[DFT (PBEsol)] Y2ScZn6Al6 (#69), -1.2% uniaxial strain along [001]: V/N = 17 Å^3/atom
[MACE-MPA-0 (machine-learned potential)] CeRuBiO (#129): V/N = 19 Å^3/atom
[HSE06 hybrid DFT] Ru7Al3 (#12): V/N = 13 Å^3/atom
[HSE06+D3] CdSn2ZnO4 (#44): V/N = 17 Å^3/atom
[DFT (PBEsol)] monoclinic ZnWO4: V/N = 11 Å^3/atom [observed: volume = 11.03 Å³/atom (diffraction)]
[DFT (PBEsol)] NaHgF3 (#161): V/N = 15 Å^3/atom
[DFT (PBEsol)] Ti2Nb7 (#12), at 2 GPa: V/N = 17 Å^3/atom
[r²SCAN+D3(BJ)] SrCuOF (#129): V/N = 13 Å^3/atom
[DFT (PBEsol)] Pb2AlNbO6 (Fm-3m), -1.2% uniaxial strain along [110]: V/N = 12 Å^3/atom
[DFT (PBEsol)] La2Mo4O15 (#14), +1% biaxial strain in the (001) plane: V/N = 15 Å^3/atom
[HSE06 hybrid DFT] Pt3Zn4 (#166): V/N = 16 Å^3/atom
[PET-OMAD-S (machine-learned potential)] Zr2Pt2GaBi (#122): V/N = 21 Å^3/atom
[rigid-ion Morse (force field)] BaSr3Zr4O12 (#111): V/N = 14 Å^3/atom
[r2SCAN meta-GGA] Mn5Ru (#38): V/N = 11 Å^3/atom
[r2SCAN meta-GGA] L12 VCo3: V/N = 11 Å^3/atom [observed: VCo3 (P6/mmm): volume = 11.21 Å³/atom (diffraction)]
[r2SCAN meta-GGA] Ba2TaO4 (I4/mmm): V/N = 16 Å^3/atom
[SevenNet-0 (machine-learned potential)] CuGe4 (#152): V/N = 18 Å^3/atom
[rev-vdW-DF2] Sr2FeO3Cl (P4/nmm): V/N = 16 Å^3/atom [observed: volume = 15.72 Å³/atom (diffraction)]
[DFT (PBEsol)] Hf2Ta3Sb4 (#8): V/N = 22 Å^3/atom
[r2SCAN meta-GGA] Zr4Pd5In (P4/mmm), +1% uniaxial strain along [110]: V/N = 19 Å^3/atom
[GAM] Zr2Zn3Al3 (#47), -1.5% biaxial strain in the (100) plane: V/N = 16 Å^3/atom
[SOGGA] Co4AlB (#97), spins parallel: V/N = 10 Å^3/atom
[HSE06 hybrid DFT] Na3Eu3Sb2Bi (#189): V/N = 31 Å^3/atom
[r²SCAN+rVV10] Co3NiSe4S4 (#12): V/N = 16 Å^3/atom